DFT results

According to HSE06+D3, Bi4 S3 Sb2 (P-3m1, trigonal) ((0001) in-plane biaxial strain of +2.25%) has a theoretical smallest direct gap of 0.930 eV, an energy relative to the unstrained cell of 8.821 meV/atom and a mean in-plane stress, positive in tension of 2.211 GPa.
At the PBEsol level, Ge1 Si5 (Imm2, orthorhombic) shows a longest distance from Ge to its first shell of neighbours of 2.400 Å.
At the HSE12s level, Au1 Cu1 Pd2 Sc2 (Amm2, orthorhombic) shows a theoretical band gap of 0.00 eV.
According to r2SCAN, W (uniaxial strain ε = +0.75% along [110]) has a density of states within about 0.2 eV of the Fermi level of 0.399 states/eV per atom, a mean Fermi velocity of 8.490 10⁵ m/s, a Drude plasma energy (mean over directions) of 7.478 eV, a resistivity times mean free path, ρλ (mean over directions) of 8.905 10⁻¹⁶ Ω m², an energy relative to the unstrained cell of 0.966 meV/atom and a uniaxial stress, positive in tension of 2.651 GPa. Measurements on W (Im-3m) find a product of resistivity and mean free path of 10.1 10⁻¹⁶ Ω m² (film, by Fuchs' model, Fuchs-Sondheimer fit of resistivity against thickness). Measurements on unstrained W (Im-3m) find a plasma energy of 6.4 eV.
At the HSE06 level, CsRbTeF4Br2 (I-4m2) shows a transverse speed of sound in a polycrystal of 1.030 km/s and an elastic Debye temperature of 110.3 K.
At the r2SCAN level, Al1 La2 O6 Sc1 (P-6m2, hexagonal) shows an energy of formation of -3.13 eV/atom.
At the PBEsol level, Ag1 Mg1 Sr1 (P4/nmm, tetragonal) (in the unit cell of SrMgZn) shows a phonon-limited resistivity at 300 K of 13.6 μΩ cm.
According to r2SCAN, Hg1 Se1 Te2 Zn2 (Imm2, orthorhombic) has a lowest optical phonon at the zone centre (negative if imaginary) of 29.78 cm⁻¹, a mean lattice thermal conductivity at 300 K of 2.419 W/(m K) and a mean lattice thermal conductivity at 300 K with a single isotope of each element of 2.439 W/(m K).
At the r2SCAN level, O8 Sc1 Sr2 Y3 (Pmn2<sub>1</sub>, orthorhombic) shows a volume of 14.0 Å³/atom.
According to PET-OMAD-S (machine-learned potential), Ga3 Ge1 Mg6 Si2 (C2, monoclinic) ((001) in-plane biaxial strain of -2.4%) has a volume of 18.6 Å³/atom.
At the GW (G0W0 from HSE06) level, BaTaNbO6 (Cm) shows a theoretical band gap of 6.07 eV.
At the optB88-vdW level, HfCuGe (P-6m2) shows a density of states within about 0.2 eV of the Fermi level of 0.463 states/eV per atom.
At the RPA@r2SCAN level, Cu1 Hf1 N2 (P3m1, trigonal) shows an energy of formation of -0.61 eV/atom.
According to PET-MAD-S 1.6 (machine-learned potential), ordered Sc<sub>0.5</sub>Al<sub>0.5</sub>N (P3m1, trigonal) (uniaxial strain ε = -2.25% along [11-20]) has a volume of 12.3 Å³/atom.
According to r2SCAN, Ge1 La1 Ru1 (P4/nmm, tetragonal) has a lattice constant a of 4.338 Å, a lattice constant c of 7.078 Å, a density of 7.794 g/cm³ and a mean distance to the nearest neighbour of 2.702 Å.
At the PBEsol level, MnCo3 (R-3m) (remark: doubtful) shows a longitudinal speed of sound in a polycrystal of 6.453 km/s, a transverse speed of sound in a polycrystal of 3.740 km/s and an elastic Debye temperature of 570.0 K.
According to r2SCAN+D3(BJ)+SOC, Ba5 S2 Se4 Sr1 (C2/m, monoclinic) has a theoretical band gap of 2.32 eV.
According to r2SCAN+D4, Na4Be4AsP3 (I4mm) (at 6 GPa) has a lowest optical phonon at the zone centre (negative if imaginary) of 150.9 cm⁻¹, a mean electronic relative permittivity of 6.815 and a long-wavelength refractive index (mean over directions) of 2.611.
At the HISS level, Cu2 O6 Si1 Sn1 (Pmm2, orthorhombic) (remark: not the ground state) shows a theoretical band gap of 3.75 eV.
According to PBEsol, Cd1 Ge1 K2 Se4 (I-4, tetragonal) has a hole mass (harmonic mean over directions) of 0.612 m_e.
According to LAK, Mo1 S1 Se3 V1 (P3m1, trigonal) (in the unit cell of NbMoSSe<sub>3</sub>) has a density of states within about 0.2 eV of the Fermi level of 0.082 states/eV per atom, a spin polarisation near the Fermi level of 6.82 % and a largest spin moment on one atom of 1.164 μB.
At the PBEsol level, Br2 Cl4 Rb2 Ti1 (I4/mmm, tetragonal) ((001) in-plane biaxial strain of +0.8%) shows a volume of 28.8 Å³/atom.
According to PET-OMat-S (machine-learned potential), Cu1 Ge1 Ti2 (P4/mmm, tetragonal) has an elastic constant C44 of 94.34 GPa, a Poisson's ratio (Hill average) of 0.327, a longitudinal speed of sound in a polycrystal of 5.422 km/s, a transverse speed of sound in a polycrystal of 2.748 km/s and an elastic Debye temperature of 372.6 K.
According to r2SCANh, Cd1 O1 (R3m, rhombohedral) has a theoretical band gap of 0.82 eV. As measured, Cd1 O1 (Fm-3m) has an optical gap of 2.2 eV.
According to PBEsol, Li1 Rb1 Te2 Zn1 (P3m1, trigonal) (remark: without LO-TO splitting) has a top optical phonon of 334 cm-1.
At the HSE06 level, Ti2Co3NiAl6 (I4mm) shows a volume of 12.8 Å³/atom.
According to HSE06, C1 Ge1 Si2 (Cm, monoclinic) has a mean distance from C to its 4 nearest neighbours of 1.948 Å and a mean distance from Ge to its 4 nearest neighbours of 2.355 Å.
According to r2SCANh, CaCdZn2S4 (Amm2) (+1.5% uniaxial strain along [100], other dimensions held) has a theoretical smallest direct gap of 2.745 eV.
According to r2SCAN, Ni2In3 (P-3m1) has a resistivity times mean free path, ρλ (along c) of 19.78 10⁻¹⁶ Ω m².
According to r2SCAN-L, Nb1 Ru2 Zn1 (Fm-3m, cubic) (under 10 GPa pressure) has a density of states within about 0.2 eV of the Fermi level of 0.839 states/eV per atom and a mean Fermi velocity of 3.575 10⁵ m/s.
At the SOGGA11 level, Al1 Ga1 Mg1 O4 (Cmc2<sub>1</sub>, orthorhombic) shows a highest zone-centre vibration of the computed cell of 740.5 cm⁻¹.
At the MACE-MPA-0 (machine-learned potential) level, Si5 Zn3 (R-3m, rhombohedral) shows an energy of formation of 0.37 eV/atom.